Computed values

With DFT (LDA), we obtain for RuMoGeSi3 (space group P4mm, #99) a density of states within about 0.2 eV of the Fermi energy of 0.465 states/eV per atom.
With PBE0@PBE, we obtain for ordered Hf0.5Zr0.5O2 (space group Pc, #7) (under uniaxial strain of -0.5% in the [100] direction) a computed band gap Eg of 6.43 eV.
Calculations on an ultrathin sheet of BiSb3Se3Te3 with DFT (PBEsol) yield an electron effective mass m* of 0.10 mₑ.
With DFT (PBEsol), we obtain for IrRhPd2 (space group C2/m, #12) (under uniaxial strain of -2% in the [001] direction) a maximum distance from Pd to its first-shell neighbors of 2.738 Å and a mean strain normal to the load axis of 0.645 %.
Calculations on ordered MgS0.5Te0.5 (space group P3m1, #156) (biaxial ε∥ = -1%, (11-20) plane) with DFT (PBEsol) yield an elastic strain energy of 1.141 meV per atom and an average of the two in-plane principal stresses (tension taken as positive) of -0.578 GPa.
Calculations on Sb2Ba2CuO6 (space group I4/mmm, #139) with LDA+U yield a density of states within about 0.4 eV of the Fermi energy of 0.142 states/eV per atom.
Calculations on MgPbBi2 (space group P4/mmm, #123) (biaxial ε∥ = -2.4%, (001) plane) with DFT (PBEsol) (remark: doubtful) yield an elastic strain energy of 6.691 meV per atom.
With SevenNet-l3i5 (machine-learned potential), we obtain for Rb2CsScF6 (space group I4/m) a lowest zone-centre optic mode frequency (negative when imaginary) of -50.15 cm⁻¹.
With PW91, we obtain for MnCoNi2 (space group Pmmm, #47) a net spin moment of 0.00 μB/atom.
With DFT (r2SCAN), we obtain for Hf3GeO8 (space group Pmm2, #25) a computed smallest valence-to-conduction band gap at the same k-point of 2.640 eV.
Calculations on LaSb2 (lanthanum diantimonide) (space group Cmce, #64) (biaxial ε∥ = -2.4%, (001) plane) with DFT (PBEsol) yield an average of the two in-plane principal stresses (tension taken as positive) of -2.846 GPa.
Calculations on Na3GdBr6 (space group R3, #146) with DFT (LDA) yield a maximum spin magnetic moment on a single atom of 6.900 μ_B.
Calculations on LuAlNb2O8 (space group Cm, #8) with MACE-MPA-0 (machine-learned potential) (remark: without LO-TO splitting) yield a highest Γ-point phonon frequency of 871 cm⁻¹.
Calculations on monoclinic GaAlO3 (space group C2/m, #12) (+3.6% [001]/[010] shear strain) with PET-MAD-S 1.6 (machine-learned potential) yield an elastic strain energy of 2.320 meV per atom and a shear stress τ of 2.058 GPa.
Calculations on wurtzite indium(III) nitride (under uniaxial strain of +1.5% in the [1-100] direction) with DFT (LDA) yield an atomic volume of 15.4 Å³/atom. In experiments on unstrained InN (P63mc), the volume is 15.39 Å³/atom (diffraction).
Calculations on BaZnOS (barium zinc oxysulfide) (space group Cmcm, #63) (under uniaxial strain of -3% in the [100] direction) with PBEsol+U yield an atomic volume of 18.7 Å³/atom. When unstrained BaZnOS (Cmcm) is measured, the volume is 19.47 Å³/atom (240 K, diffraction).
With DFT (PBEsol), we obtain for La2MnCoSi2 (space group P-4m2, #115) (under uniaxial strain of +3.6% in the [110] direction) (remark: doubtful) a mean strain normal to the load axis of -0.899 %.
With PET-MAD-S 1.6+D3(BJ) (machine-learned potential), we obtain for Ba3WO6 (tribarium tungstate) (space group R-3, #148) a single-crystal elastic constant C44 of 20.10 GPa, a VRH Poisson's ratio of 0.376, a polycrystalline P-wave velocity of 4.508 km/s, a polycrystalline transverse sound velocity of 2.011 km/s and a ΘD (elastic) of 256.7 K.
With DFT (PBEsol), we obtain for rutile (titania) (biaxial ε∥ = +1.2%, (001) plane) (remark: without LO-TO splitting) a highest Γ-point phonon frequency of 772 cm⁻¹. In the lab, unstrained TiO2 (rutile, P42/mnm) shows a highest zone-centre phonon of 24.78 THz (B2g mode, Raman scattering).
Calculations on Ge2Sb2Se5 (space group Cm) with DFT (r2SCAN) yield a computed smallest valence-to-conduction band gap at the same k-point of 0.287 eV.
With DFT (PBEsol), we obtain for TiTaRuAl (space group P4mm, #99) a lowest zone-centre optic mode frequency (negative when imaginary) of 127.5 cm⁻¹.
With DFT (LDA), we obtain for ordered Hf0.5Ti0.5Ge (space group Pmma, #51) (biaxial ε∥ = -1.5%, (001) plane) an atomic volume of 16.4 Å³/atom.
With DFT (PBE), we obtain for an ultrathin sheet of Hf3TaS6Se2 (isotropic in-plane strain of +1.5%) a computed band gap Eg of 0.00 eV.
Calculations on VFeNiSi (space group I-4m2) with DFT (PBE) yield an atomic volume of 11.5 Å³/atom.